First-principles data

compound; space group; observed; method; result
hexagonal InGaS3 (indium gallium sulfide); P6_1; band gap 2.73 eV (imaging spectroscopic ellipsometry); DD-r²SCANH with spin-orbit coupling; calculated bandgap 3.71 eV
InGa2N3; Cmc21; -; HISS; "calculated electronic band gap at the HISS level 2.92 eV; calculated Eg^dir − Eg (HISS) 0.00 eV"
rhombohedral ZnInAsSe; R3m; -; derived from AMSET without the carriers' screening of phonons (r²SCAN's bands fitted to HSE06's, with spin-orbit coupling), and from the phonons' Boltzmann equation (r²SCAN+rVV10); p-type zT_max at 600 K with κ_lat extrapolated from 300 K 0.119
monoclinic Dy2MgTiO6 (dysprosium magnesium titanium oxide); P2_1/c; -; DFT-PBEsol; average volume per atom 11.1 Å³/atom